Task: estimate the HSE06@PBE result for a freestanding sheet of ordered Hf0.5Zr0.5Se2.
Answer: theoretical band gap 1.41 eV

Task: estimate the PBE0@PBE result for Ga4Te3Se (space group P-3m1) (P-3m1 order with 0% unlike pairs).
Answer: theoretical band gap 1.61 eV

Task: estimate the DFT (PBEsol) result for ordered IrGe0.5Si0.5 (space group #11).
Answer: volume 14.8 Å³ per atom

Task: estimate the DFT (PBEsol) result for Li2PbSrH6 (space group #123).
Answer: shear modulus (Hill average) 45.67 GPa, Young's modulus (Hill average) 104.5 GPa, elastic constant C11 113.8 GPa, elastic constant C12 16.77 GPa, elastic constant C13 17.62 GPa and elastic constant C33 109.7 GPa

Q: What does DFT (PBE) give for CdAl2Se4 (space group #227)?
A: The bulk modulus is 63 GPa.
As measured, CdAl2Se4 (defect chalcopyrite, I-4) has a bulk modulus of 52.1 GPa (second-order Birch-Murnaghan fit, high-pressure X-ray diffraction).

Q: What does GFN1-xTB (tight binding) give for Ga3PAs2 (space group P3m1)?
A: The volume is 23.5 Å³ per atom.

Q: What does HSE06@PBE give for BiSbS3 (space group #8)?
A: The theoretical band gap is 1.18 eV.

Q: What does DFT-LDA give for anatase TiO2 (space group #141) ((001) biaxial strain, ε = +1%) (remark: without LO-TO splitting)?
A: The top optical phonon is 618 cm⁻¹.
In the lab, unstrained TiO2 (anatase, I41/amd) shows a highest zone-centre phonon of 639 cm⁻¹ (powder, Raman).